DFT results

AM05 predicts that Hf2N in P-3m1 has a density of states within about 0.2 eV of the Fermi level of 0.810 states/eV per atom and a mean Fermi velocity of 3.007 10⁵ m/s.
DFT-PBEsol gives Zr3Nb3N4 in R32 a density of states within about 0.2 eV of the Fermi level of 0.518 states/eV per atom, a shear modulus (Hill average) of 122.2 GPa, a Young's modulus (Hill average) of 315.4 GPa, an elastic constant C11 of 429.8 GPa, an elastic constant C12 of 131.4 GPa and an elastic constant C13 of 185.3 GPa.
DFT-PBEsol predicts that tetragonal Ga2ZrLuLa in I-4m2 has a density of states within about 0.2 eV of the Fermi level of 1.024 states/eV per atom, a shear modulus (Hill average) of 34.73 GPa, a Young's modulus (Hill average) of 89.83 GPa, an elastic constant C11 of 99.33 GPa, an elastic constant C12 of 54.45 GPa and an elastic constant C13 of 54.87 GPa.
DFT-PBEsol gives ZrTiNi in P4/nmm a density of states within about 0.2 eV of the Fermi level of 1.092 states/eV per atom, a shear modulus (Hill average) of 47.18 GPa, a Young's modulus (Hill average) of 127.1 GPa, an elastic constant C11 of 207.3 GPa, an elastic constant C12 of 91.16 GPa and an elastic constant C13 of 118.2 GPa.
DFT-r2SCAN gives Al2B2N2SbAs in Cm a density of states within about 0.2 eV of the Fermi level of 0.029 states/eV per atom.
DFT-PBEsol gives tetragonal ordered Ba0.75Sr0.25 in I4/mmm a density of states within about 0.2 eV of the Fermi level of 1.641 states/eV per atom, a mean Fermi velocity of 2.353 10⁵ m/s, a Drude plasma energy (mean over directions) of 2.213 eV, a Drude plasma energy (in the basal plane) of 2.166 eV, a Drude plasma energy (along c) of 2.305 eV and a resistivity times mean free path, ρλ (mean over directions) of 28.15 10⁻¹⁶ Ω m².
DFT-HSE06 gives tetragonal CuNiZrSi2 in I-4m2 (+2.4% uniaxial deformation along [100], cell otherwise fixed) a density of states within about 0.2 eV of the Fermi level of 0.200 states/eV per atom, an energy relative to the unstrained cell of 6.377 meV/atom and a uniaxial stress, positive in tension of 6.148 GPa.
MS-PBEl predicts that LaCu2B2C in I4/mmm has a density of states within about 0.2 eV of the Fermi level of 0.352 states/eV per atom.
HSE12 gives tetragonal AlGa4N4As in I-4m2 (at 5 gigapascals) a density of states within about 0.2 eV of the Fermi level of 0.032 states/eV per atom.
DFT-HSE06 gives tetragonal Al2Pt3Sc in P4/mmm (with the lattice vectors of ScIr3Al2) a density of states within about 0.2 eV of the Fermi level of 0.341 states/eV per atom.
DFT (LDA) gives Cu3SeF2 in Immm (on the lattice of Ag3SeF2) a density of states within about 0.2 eV of the Fermi level of 0.262 states/eV per atom.
DFT (LDA) gives orthorhombic Ti3HfCN in Amm2 a density of states within about 0.2 eV of the Fermi level of 0.592 states/eV per atom.
DFT-r2SCAN predicts that V2MoTe6 in C2/m (-1.5% uniaxial strain along [010]) (remark: doubtful) has a density of states within about 0.2 eV of the Fermi level of 0.359 states/eV per atom.
DFT-PBEsol predicts that rhombohedral CuNi2PdSc4 in R-3m (+4.5% [0001]/[1-100] shear strain) has a density of states within about 0.2 eV of the Fermi level of 0.676 states/eV per atom, an energy relative to the unstrained cell of 5.042 meV/atom and a shear stress of 2.174 GPa.
r2SCAN+rVV10 predicts that cubic Co4TiSc in F-43m has a density of states within about 0.2 eV of the Fermi level of 1.038 states/eV per atom.
optB88-vdW gives rhombohedral Co3Pt2 in R-3m a density of states within about 0.2 eV of the Fermi level of 1.020 states/eV per atom, a spin polarisation near the Fermi level of -64.32 % and a largest spin moment on one atom of 1.810 μB.
TASK predicts that rhombohedral GaCo3Sc2 in R-3m (uniaxial [1-100] strain of +0.5%) has a density of states within about 0.2 eV of the Fermi level of 1.114 states/eV per atom.
rVV10 gives PtInF6 in C2/m (remark: doubtful: the average over energy may be far from the value at the Fermi level itself, and can even change the other way) a density of states within about 0.2 eV of the Fermi level of 0.592 states/eV per atom.
DFT (LDA) gives diamond-cubic Ge in Fd-3m a density of states within about 0.2 eV of the Fermi level of 0.019 states/eV per atom.
DFT (LDA) gives trigonal Pb3Sn3Si2 in P3m1 (+1% (0001) biaxial strain) a density of states within about 0.2 eV of the Fermi level of 0.170 states/eV per atom, an energy relative to the unstrained cell of 1.948 meV/atom and a mean in-plane stress, positive in tension of 0.976 GPa.
r2SCAN-L predicts that purple plague (AuAl2) in Fm-3m (-1% biaxial strain in the (111) plane) has a density of states within about 0.2 eV of the Fermi level of 0.306 states/eV per atom, a mean Fermi velocity of 10.60 10⁵ m/s, an energy relative to the unstrained cell of 1.693 meV/atom and a mean in-plane stress, positive in tension of -1.517 GPa.
r2SCAN+rVV10 gives ZrPtIn in P63/mmc a density of states within about 0.2 eV of the Fermi level of 0.427 states/eV per atom.
DFT-HSE06 predicts that orthorhombic BiZnTe in Pmn21 (with the lattice vectors of NiBiTe) (remark: doubtful) has a density of states within about 0.2 eV of the Fermi level of 0.335 states/eV per atom.
DFT (LDA) gives tetragonal Pt5TiP in P4/mmm a density of states within about 0.2 eV of the Fermi level of 0.607 states/eV per atom.
PBEsol+SOC predicts that tetragonal Fe2ZrSi2 in I4/mmm (with the lattice vectors of GdFe2Si2) has a density of states within about 0.2 eV of the Fermi level of 0.767 states/eV per atom.
LAK gives CaIr2SiPb in I4mm (on the lattice of CaIr2SiGe) a density of states within about 0.2 eV of the Fermi level of 0.240 states/eV per atom.
DFT-HSE06 predicts that TiNbMoGa in P4mm has a density of states within about 0.2 eV of the Fermi level of 0.249 states/eV per atom, a mean Fermi velocity of 3.013 10⁵ m/s, a shear modulus (Hill average) of 89.26 GPa, a Young's modulus (Hill average) of 228.9 GPa, an elastic constant C11 of 312.3 GPa and an elastic constant C12 of 116.4 GPa.
DFT (LDA) predicts that NiAs-type AlAs in P63/mmc (+2.4% biaxial strain in the (0001) plane) has a density of states within about 0.2 eV of the Fermi level of 0.167 states/eV per atom, a mean Fermi velocity of 7.485 10⁵ m/s, an energy relative to the unstrained cell of 9.243 meV/atom and a mean in-plane stress, positive in tension of 3.759 GPa.
DFT-HSE06 predicts that D03 triiron silicide has a density of states within about 0.2 eV of the Fermi level of 0.665 states/eV per atom, a spin polarisation near the Fermi level of -66.03 % and a largest spin moment on one atom of 2.985 μB. Experimentally, Fe3Si (Fm-3m) has an ordered moment of 1.2 μB (for Fe).
WC predicts that Zr2Ni2Sn in Cmmm has a density of states within about 0.2 eV of the Fermi level of 0.646 states/eV per atom.
vdW-DF3-opt2 predicts that tetragonal Ta3V in P4/mmm has a density of states within about 0.2 eV of the Fermi level of 1.570 states/eV per atom and a mean Fermi velocity of 4.316 10⁵ m/s.
DFT-PBEsol gives hexagonal Sn2Cu2Co in P-6m2 a density of states within about 0.2 eV of the Fermi level of 0.377 states/eV per atom, a shear modulus (Hill average) of 59.43 GPa, a Young's modulus (Hill average) of 154.5 GPa, an elastic constant C11 of 211.6 GPa, an elastic constant C12 of 112.1 GPa and an elastic constant C13 of 60.59 GPa.